Computed values

Ca3P4 (Fdd2) was studied in HSE06, where its electronic permittivity equals 8.76, its refractive index equals 2.96, its birefringence equals 0.401, its reflectance below the gap equals 0.245 and its electronic polarisability equals 26.9 Å³ per formula unit.
Within HSE06, BaMnO6Ru (P312) is found to have an electronic permittivity of 5.96, a refractive index of 2.44, a birefringence of 0.742, a reflectance below the gap of 0.175 and an electronic polarisability of 19.1 Å³ per formula unit.
Al2Ca2O5 (Fmmm) was studied in HSE06, where its electronic permittivity equals 3.09, its refractive index equals 1.76, its birefringence equals 0.022, its reflectance below the gap equals 0.075 and its electronic polarisability equals 10.0 Å³ per formula unit.
Within r2SCAN, As4CdMgSi2 (I-4) is found to have an electronic permittivity of 9.95, an ionic permittivity of 2.24, a refractive index of 3.15, a birefringence of 0.012, a reflectance below the gap of 0.269 and an electronic polarisability of 33.8 Å³ per formula unit.
Within HSE06, KLaSiS4 (P21) is found to have an electronic permittivity of 4.24, a refractive index of 2.06, a birefringence of 0.229, a reflectance below the gap of 0.120 and an electronic polarisability of 22.0 Å³ per formula unit.
Ag2HfS3 (Cmce) was studied in r2SCAN, where its electronic permittivity equals 8.99, its ionic permittivity equals 12.0, its refractive index equals 3.00, its birefringence equals 0.220, its reflectance below the gap equals 0.250 and its electronic polarisability equals 21.2 Å³ per formula unit.
CF2Ho2 (P-3m1) was studied in HSE06, where its electronic permittivity equals 5.66, its refractive index equals 2.38, its birefringence equals 0.551, its reflectance below the gap equals 0.166 and its electronic polarisability equals 10.4 Å³ per formula unit.
Ag3NSeO3 (R3c) was studied in r2SCAN, where its electronic permittivity equals 5.13, its ionic permittivity equals 3.79, its refractive index equals 2.26, its birefringence equals 0.023, its reflectance below the gap equals 0.150 and its electronic polarisability equals 16.5 Å³ per formula unit.
monoclinic LaO4Ta was studied in HSE06, where its electronic permittivity equals 4.40, its refractive index equals 2.10, its birefringence equals 0.043, its reflectance below the gap equals 0.125 and its electronic polarisability equals 10.4 Å³ per formula unit. As measured, it has an electronic permittivity of 4.63 (monoclinic P21/c, ceramic, 300 K, infrared reflectivity fit).
MgO6PtTe (P-31c) was studied in r2SCAN, where its electronic permittivity equals 4.57, its ionic permittivity equals 4.94, its refractive index equals 2.14, its birefringence equals 0.436, its reflectance below the gap equals 0.131 and its electronic polarisability equals 13.2 Å³ per formula unit.
Within r2SCAN and r2SCAN+rVV10, Pb2Bi2Se5 (P-3m1) is found to have an electronic permittivity of 16.4, an ionic permittivity of 60.6, a refractive index of 4.05, a birefringence of 0.549, a reflectance below the gap of 0.365 and an electronic polarisability of 52.1 Å³ per formula unit.
Within HSE06, InGaP2S8 (P222) is found to have an electronic permittivity of 3.90, a refractive index of 1.97, a birefringence of 0.138, a reflectance below the gap of 0.107 and an electronic polarisability of 37.9 Å³ per formula unit.
Within r2SCAN, Hf2O6Ti (P42/mnm) is found to have an electronic permittivity of 5.13, an ionic permittivity of 44.4, a refractive index of 2.27, a birefringence of 0.134, a reflectance below the gap of 0.150 and an electronic polarisability of 14.7 Å³ per formula unit.
Within HSE06, melilite-type Be2GeLa2O7 is found to have an electronic permittivity of 3.49, a refractive index of 1.87, a birefringence of 0.045, a reflectance below the gap of 0.092 and an electronic polarisability of 15.9 Å³ per formula unit.
Within r2SCAN and PBEsol+U, NiS14Si2Y6 (P3) is found to have an electronic permittivity of 7.52, an ionic permittivity of 9.71, a refractive index of 2.74, a birefringence of 0.005, a reflectance below the gap of 0.217 and an electronic polarisability of 77.4 Å³ per formula unit.
F6FeZr (Immm) was studied in HSE06, where its electronic permittivity equals 2.05, its refractive index equals 1.43, its birefringence equals 0.010, its reflectance below the gap equals 0.031 and its electronic polarisability equals 8.39 Å³ per formula unit.